Formula; Symmetry; System; Method; Remark; Theoretical band-gap energy [eV]; experiment
Ru2CaBa3O9; P-3m1, no. 164; -; SCAN; -; 0.0; -
SnS; P3m1; -0.75% biaxial strain in the (0001) plane; HSE06 hybrid DFT; -; 0.7; unstrained SnS (orthorhombic, Pnma): band gap 1.07 eV (ceramic)
MgAuGa; F-43m; -; HISS; -; 0.0; -
NbZr2C2; C2/c, no. 15; -; HSE06 hybrid DFT; -; 0.0; -
SrO2 (strontium dioxide); Cmcm, no. 63; -2% strain applied along the [100] axis; B3LYP; -; 4.7; -
AlPdTi; P63/mmc, no. 194; -; HSE06 hybrid DFT; -; 0.0; -
ZnTl2Se4; I-42m; -; HSE06 hybrid DFT; -; 0.8; -
La3AsP; C2/m; -; HSE06 hybrid DFT; -; 0.0; -
La2Rh3Ge; R-3m; -3% biaxial strain in the (0001) plane; LAK; -; 0.0; -
Hg4MgSTe4; Imm2, no. 44; -; HISS; -; 0.6; -
PbFe2Ca3O9; P-3m1, no. 164; -; HSE12s; doubtful: it relaxed to a cell whose proportions differ from the given one's by over 8%; 0.0; -
Zn5Se3STe; Cm, no. 8; -; HSE06 hybrid DFT; -; 2.1; -
TlAgSSe; I212121, no. 24; -; DFT (PBEsol); -; 0.0; -
Cu3InY2O6; C2/m, no. 12; -; DD-RSH-CAM+SOC; -; 4.1; -
B3P2Sb; Imm2, no. 44; -; r2SCAN+D3(BJ)-ATM; -; 0.7; -
Zn3Hg3SeTe5; P3m1, no. 156; -; DFT-LDA; -; 0.0; -